evGW0@r2SCAN run on tetragonal Ga₅As₂Sb₃ (space group #119), under uniaxial strain of +0.8% in the [110] direction finished: theoretical bandgap = 0.92 eV
HSE06 run on Ca2MnSbO6 (space group C2/m) (remark: not the ground state) finished: formation enthalpy = -2.28 eV per atom
PET-OMat-S (machine-learned potential) run on triclinic CaAgAuSiTe₃Se (space group #1) finished: formation enthalpy = -0.50 eV per atom
PBEsol+SOC run on CoPd3 (space group P4/nmm) finished: near-Fermi-level density of states (DOS, window half-width ≈ 0.2 eV) = 1.432 states/eV per atom, maximum local spin moment = 1.831 μB, maximum magnitude of the site-projected orbital moment = 0.084 μB; vs experiment: CoPd3 (alloy, Fm-3m): ordered moment = 2 μB (for Co, neutron diffuse scattering)
PBEsol run on tetragonal Ca₂Ni₄AgAs₃ (space group #115) (remark: without LO-TO splitting) finished: highest-frequency Γ mode without LO–TO splitting = 280 cm⁻¹
PBEsol+D3(BJ) run on triclinic C₁₀H₆Br₂AgI₄N₂ (space group #2), fixed C₁₀H₆Br₂CuI₄N₂ cell (remark: doubtful: a missing or small moment may come from starting with too little spin, or none) finished: near-Fermi-level density of states (DOS, window half-width ≈ 0.4 eV) = 0.113 states/eV per atom
r²SCAN run on tetragonal FeTa₂Ga₂ (space group #127) finished: magnetic moment per atom = 0.45 μB per atom
SevenNet-0 (machine-learned potential) run on orthorhombic CsNaTa₂O₆ (space group #38) finished: softest optical mode frequency at q = 0 (negative if unstable) = 58.66 cm⁻¹
TM run on tetragonal SrMg₆Al₂ (space group #123), (001)-plane biaxial strain: +1.5% finished: mean in-plane stress σ_∥ (positive = tensile) = 0.588 GPa
PBEsol run on tetragonal PuOs₂Ge₂ (space group #139) finished: V/N = 17.4 Å³/atom
r²SCAN run on trigonal Mg₅BeS₃Se₃ (space group #156) finished: density = 2.801 g/cm3, nearest-neighbor distance averaged over all atoms = 2.400 Å, lattice constant a = 4.017 Å, lattice parameter c = 19.66 Å, average distance from the Mg site to its 4 nearest neighbors = 2.486 Å
rMS-RPBEl run on cubic Cu₆SiO₈ (space group #225), under 6 GPa pressure finished: near-Fermi-level density of states (DOS, window half-width ≈ 0.4 eV) = 0.425 states/eV per atom
PBEsol run on cubic ScNi₄Cu (space group #216) finished: V/N = 12.1 Å³/atom
GLLB-SC run on monoclinic SiSSe (space group #14), under uniaxial strain of +2% in the [001] direction finished: CBM effective mass = 0.78 mₑ
PET-OMAD-S+D3(BJ) (machine-learned potential) run on monoclinic NbSI₂ (space group #5) (remark: doubtful: it relaxed to a cell whose proportions differ from the given one's by over 8%; without LO-TO splitting) finished: highest-frequency Γ mode without LO–TO splitting = 406 cm⁻¹
mBEEF run on monoclinic CsKLaBiS₄ (space group #10) finished: theoretical direct gap E_g,dir = 2.535 eV
LDA run on Cu2BaNb2O7 (space group I4/mmm) finished: near-Fermi-level density of states (DOS, window half-width ≈ 0.4 eV) = 0.532 states/eV per atom
PBEsol run on monoclinic Zr₈Co₂N (space group #12), under uniaxial strain of +2.4% in the [010] direction finished: V/N = 18.4 Å³/atom
PET-MAD-S 1.6 (machine-learned potential) run on W4Nb5 (space group P-3m1) finished: elastic stiffness c44 = 53.26 GPa, Poisson's ratio (Voigt–Reuss–Hill average) = 0.348, longitudinal wave speed c_L in a polycrystal = 4.213 km s⁻¹, v_t (polycrystal) = 2.033 km s⁻¹, elastic Debye temperature θ_D = 263.8 K
r²SCAN run on rhombohedral BaBiO3 (space group R-3) finished: V/N = 16.6 Å³/atom; vs experiment: volume = 16.52 Å³/atom (diffraction)
SCAN+rVV10 run on orthorhombic WNi₂Si₃ (space group #26), under biaxial strain of +1.5% in the (100) plane, other dimensions fixed finished: theoretical bandgap = 0.00 eV
PBE0 run on tetragonal LiCd₂GaTe₄ (space group #121) finished: theoretical bandgap = 2.67 eV
SCAN run on ZrMo3 (space group Fm-3m) finished: V/N = 16.7 Å³/atom
LDA run on cubic Ti₆NiAl (space group #200), (001)-plane biaxial strain: +1% finished: V/N = 14.9 Å³/atom
r²SCAN run on tetragonal Ta₂OsIr₂NiZn₂ (space group #115) (remark: doubtful: it relaxed to a cell whose proportions differ from the given one's by over 8%) finished: V/N = 14.5 Å³/atom
r²SCAN run on hexagonal BaTiAs₂ (space group #194), fixed BaHfAs₂ cell finished: near-Fermi-level density of states (DOS, window half-width ≈ 0.2 eV) = 0.247 states/eV per atom
HSE06 run on Pb3Cd2Se5 (space group R-3m), +2% uniaxial strain along [11-20], other dimensions held finished: theoretical direct gap E_g,dir = 0.981 eV, E(ε) − E(0) = 2.523 meV atom⁻¹, tension-positive uniaxial stress = 1.626 GPa
HSE06+D3 run on skippenite (Bi₂Se₂Te), under uniaxial strain of +1.2% in the [0001] direction finished: V/N = 31.2 Å³/atom; vs experiment: unstrained Bi2Se2Te (R-3m): volume = 29.43 Å³/atom (diffraction)
r²SCAN run on tetragonal EuNiSnGe₂ (space group #107) finished: magnetic moment per atom = 1.37 μB per atom
SevenNet-0 (machine-learned potential) run on hexagonal Mn₃CdGe₂ (space group #191) finished: Hill shear modulus = 40.80 GPa, E_VRH = 104.9 GPa, elastic stiffness c11 = 103.0 GPa, elastic stiffness c12 = 47.86 GPa, elastic stiffness c13 = 68.47 GPa, elastic stiffness c33 = 217.6 GPa
HSE06 run on Al4CO4 (space group Cmc21), +2.25% shear strain between [010] and [100] finished: theoretical direct gap E_g,dir = 5.311 eV, median of the energy distribution of optical transitions = 10.89 eV, E(ε) − E(0) = 1.460 meV atom⁻¹, shear stress σ_s = 1.507 GPa
PET-OMat-S (machine-learned potential) run on Ir3Co2 (space group Cmmm) finished: formation enthalpy = 0.06 eV per atom